First-principles data

double perovskite Ca3WO6, under uniaxial strain of +2.4% in the [100] direction by r²SCAN -> volume 13.1 Å^3/atom [measured: unstrained Ca3WO6 (P21/c): volume = 12.91 Å³/atom (diffraction)]
Mg3Ni2PdGa3 (P-6, #174), under uniaxial strain of +1% in the [11-20] direction by GGA-PBEsol -> volume 14.9 Å^3/atom
Sc2Cu (I4/mmm, #139) by r²SCAN -> volume 20.1 Å^3/atom
PdAg2Zn2 (R-3m) by GGA-PBEsol -> volume 14.9 Å^3/atom
AlB2-type NbB2 (P6/mmm, #191), (10-10) biaxial strain, ε = +3.6% by LDA -> volume 9.5 Å^3/atom
Mn7In2O6 (C2/m) by r²SCAN -> volume 13.8 Å^3/atom
Bi3SbSeTe5 (R3m), +3% biaxial strain in the (0001) plane by r2SCAN+D3(BJ) -> volume 34.1 Å^3/atom
Sn5Si3 (P-4m2) by r²SCAN -> volume 28.9 Å^3/atom
Ir3RuO8 (Immm, #71), under uniaxial strain of +2% in the [100] direction by GGA-PBEsol -> volume 10.5 Å^3/atom
SnPtS4 (P3m1), -1% biaxial strain in the (0001) plane by r2SCAN+rVV10 -> volume 21.0 Å^3/atom
FePtNi4 (C2/m) by PET-OMat-S (machine-learned potential) -> volume 11.8 Å^3/atom
GePbC2 (P3m1, #156), under 1 GPa pressure by rev-vdW-DF2 -> volume 15.3 Å^3/atom
Ir3Ni2 (I4/mmm) by GGA-PBEsol -> volume 12.7 Å^3/atom
Mg6TiS8 (Fm-3m) by r²SCAN -> volume 18.4 Å^3/atom
Ba2VO3H (Immm) by HSE -> volume 14.8 Å^3/atom
Sn (Pm-3n, #223) by GGA-PBEsol -> volume 26.8 Å^3/atom [measured: Sn (I41/amd): volume = 27.05 Å³/atom (diffraction)]
Pb3CdSe4 (P4/mmm, #123), (100) biaxial strain, ε = +2% by r2SCAN-L -> volume 29.0 Å^3/atom
YCrPd6 (P4/mmm, #123) by r²SCAN (remark: not the ground state) -> volume 16.0 Å^3/atom
ordered Ti5Ta0.5Nb0.5 (C2/m, #12), (001) biaxial strain, ε = +3.6% by r2SCAN+rVV10 -> volume 17.5 Å^3/atom
PbB2ZrO6 (R-3, #148), under 8 GPa pressure by HSE -> volume 11.6 Å^3/atom
NbMo3Se3Te5 (P3m1) by rev-vdW-DF2 -> volume 23.7 Å^3/atom
Sc6CrIr5 (Immm), at 6 GPa by PET-OMat-S (machine-learned potential) -> volume 16.3 Å^3/atom
ordered Mg1.5Zn0.5SnO3 (P4mm, #99), under 1.5 GPa pressure by HSE06+D3 -> volume 15.3 Å^3/atom
HfZr2Se6 (P-31c, #163), (0001) biaxial strain, ε = +1% by rev-vdW-DF2 -> volume 25.4 Å^3/atom
Mg4La2PtLi (Amm2, #38) by GGA-PBEsol -> volume 23.8 Å^3/atom
ordered Hg0.125Mg0.875S0.75Se0.25 (P3m1, #156) by PBEsol+U -> volume 23.8 Å^3/atom
C15 NbCo2 (Fd-3m) by HSE12 -> volume 12.3 Å^3/atom [measured: volume = 12.95 Å³/atom (diffraction)]
NbTa3C2 (C2/m) by r²SCAN -> volume 13.9 Å^3/atom
Pb5ZnSe6 (C2/m), +1% uniaxial strain along [001] by PET-OMAD-S (machine-learned potential) -> volume 27.0 Å^3/atom
R-Nb2O5, under uniaxial strain of +2.4% in the [001] direction by LDA -> volume 14.2 Å^3/atom [measured: unstrained Nb2O5 (C2/m): volume = 14.64 Å³/atom (diffraction)]
PoBiBr (P3m1, #156) by r2SCAN+D3(BJ) -> volume 35.8 Å^3/atom
V3Mn2Al (P4/mmm, #123) by PET-OMat-S (machine-learned potential) -> volume 12.7 Å^3/atom